SnOS [P2_13] by PET-OMat-S+D3(BJ) (machine-learned potential) -> bulk modulus 104 GPa
MnFe4Co3 [Pm] by PET-OMat-S (machine-learned potential) -> bulk modulus 158 GPa
Ge11Si [P3m1] by DFT-PBE -> bulk modulus 61 GPa
SrNbRu2Si2 [P4mm] by MACE-MPA-0 (machine-learned potential) -> bulk modulus 91 GPa
In6GaAlN8 [Pm] by SevenNet-l3i5+D3(BJ) (machine-learned potential) -> bulk modulus 141 GPa
BiInGa2O6 [P-3m1] by SevenNet-l3i5 (machine-learned potential) -> bulk modulus 156 GPa
ZrSiC2 [P3m1], P3m1 order with 38% unlike pairs by PET-OMat-S+D3(BJ) (machine-learned potential) -> bulk modulus 160 GPa
Al2NP [P-4m2] by DFT-PBEsol -> bulk modulus 118 GPa
hexagonal lanthana [P-3m1] by DFT (r2SCAN) -> bulk modulus 122 GPa; vs observed: bulk modulus = 102 GPa (powder, high-pressure X-ray diffraction)
PbCrO2 [P4/mmm] by PET-OMat-S (machine-learned potential) -> bulk modulus 108 GPa
MgPb3 [P-6m2] by PET-OMat-S (machine-learned potential) -> bulk modulus 40 GPa
rock-salt ScBi [Fm-3m] by RPBE -> bulk modulus 53 GPa
chalcopyrite LiInS2 [I-42d] by DFT-PBEsol -> bulk modulus 39 GPa
TaWS4 [P-6m2] by rev-vdW-DF2 -> bulk modulus 60 GPa
Pd6SnGeSi [P-6] by MACE-MPA-0 (machine-learned potential) -> bulk modulus 137 GPa
CaIn2AsP [P63mc] by SevenNet-0 (machine-learned potential) -> bulk modulus 51 GPa